DFT results

Formula & Symmetry & Theory & Shear modulus of a randomly oriented polycrystal [GPa] & E_iso [GPa] & Aggregate Poisson's ratio & Elastic stiffness constant C11 [GPa] & Elastic stiffness constant C12 [GPa] & Elastic stiffness constant C13 [GPa] & lab value \\
\hline
forsterite (magnesium orthosilicate) & - & HSE06+D3 & 88.0 & 218 & 0.239 & 216 & 78.2 & 75.4 & shear modulus = 81.6 GPa (300 K, isotropic average), Young's modulus = 201.39 GPa (forsterite), Poisson's ratio = 0.24 (olivine, single crystal, 298 K, Hill average from single-crystal elastic constants, ultrasonic pulse) \\
galena (PbS) & Fm-3m & r²SCAN+D3 & 33.3 & 84.4 & 0.267 & 148 & 16.5 & 16.5 & shear modulus = 34.3 GPa (treated as isotropic solid), Young's modulus = 70.2 GPa (300 K, from measured sound speeds, ultrasonic pulse-echo), Poisson's ratio = 0.276 (isotropic average of measured elastic constants), C11 = 126.1 GPa (rock salt, 300 K), C12 = 29.8 GPa (300 K) \\
pyrochlore yttrium dititanate & - & LAK & 109 & 276 & 0.269 & 357 & 120 & 120 & C11 = 329.5 GPa (single crystal, resonant ultrasound spectroscopy) \\
sillenite TiBi12O20 & - & r²SCAN0 & 31.2 & 80.6 & 0.292 & 135 & 29.3 & 29.3 & C11 = 125 GPa (295 K), C12 = 26 GPa (295 K, piezoelectric resonance) \\
rhodochrosite (MnCO3) & R-3c & PBE+U & 41.1 & 108 & 0.310 & 187 & 80.0 & 61.8 & C11 = 224 GPa (Brillouin scattering), C12 = 93 GPa (Brillouin scattering), C13 = 76 GPa (Brillouin scattering) \\
Ca3Fe2Si3O12 & Ia-3d & revPBE & 70.6 & 178 & 0.263 & 224 & 75.9 & 75.9 & shear modulus = 90 GPa (andradite, garnet, single crystal, 298 K, 96 mol% andradite), C11 = 289 GPa (andradite, garnet, single crystal, 298 K, 96 mol% andradite), C12 = 92 GPa (andradite, garnet, single crystal, 298 K, 96 mol% andradite) \\
face-centered cubic palladium & - & GGA-PBEsol & 52.1 & 144 & 0.383 & 247 & 184 & 184 & shear modulus = 43 GPa (polycrystal, 298 K, coarse-grained, ultrasonic), Young's modulus = 121 GPa (isotropic mean value), Poisson's ratio = 0.39 (296 K, annealed), C11 = 234.1 GPa (0 K, adiabatic), C12 = 177.1 GPa (single crystal, 293 K, ultrasonic) \\
half-Heusler titanium cobalt antimonide & - & revPBE & 73.6 & 187 & 0.269 & 249 & 77.8 & 77.8 & Young's modulus = 196 GPa (sound velocities) \\
cubic perovskite strontium germanate & - & SCAN & 133 & 324 & 0.214 & 324 & 121 & 121 & - \\
monoclinic BeAlSiO5H & P21/c & rev-vdW-DF2 & 93.1 & 231 & 0.238 & 274 & 82.3 & 97.8 & - \\
YNi2B2C & I4/mmm & vdW-DF3-opt2 & 76.2 & 202 & 0.324 & 289 & 144 & 146 & C11 = 284 GPa (single crystal, 300 K, ultrasonic time of flight), C12 = 143.9 GPa (77 K, ultrasonic phase method), C13 = 125 GPa (single crystal, 300 K, resonant ultrasound spectroscopy) \\
Mo2Zr Laves phase & - & r²SCAN0 & 68.8 & 186 & 0.354 & 284 & 176 & 176 & shear modulus = 66.1 GPa (longitudinal and transverse sound velocities) \\